Q: What does r²SCAN give for cubic inverse perovskite Ca3GeO?
A: The lattice constant a is 4.716 Å.
In the lab, it shows a = 4.728 Å (diffraction).

Task: estimate the mBEEF result for a two-dimensional crystal of Sn2TaS4Se2 (No. 12) (1 layer).
Answer: average DOS within approximately ±0.2 eV of the Fermi level 0.191 states/eV per atom

Q: What does r²SCAN give for the (010) facet of strontium zirconium selenide (SrZrSe3) (No. 62) (5.9 Å film)?
A: The electron affinity is 4.34 eV.

Task: estimate the PET-OMat-S (machine-learned potential) result for the (11-20) facet of Cu3Ag2Pt (No. 160) (5.4 Å film).
Answer: specific surface energy 1.29 J/m^2